{"compound": "merenskyite (PdTe2)", "method": "vdW-DF2", "volume [Å³/atom]": 29.9, "measured": "volume 23.90 Å³/atom (113 K, diffraction)"}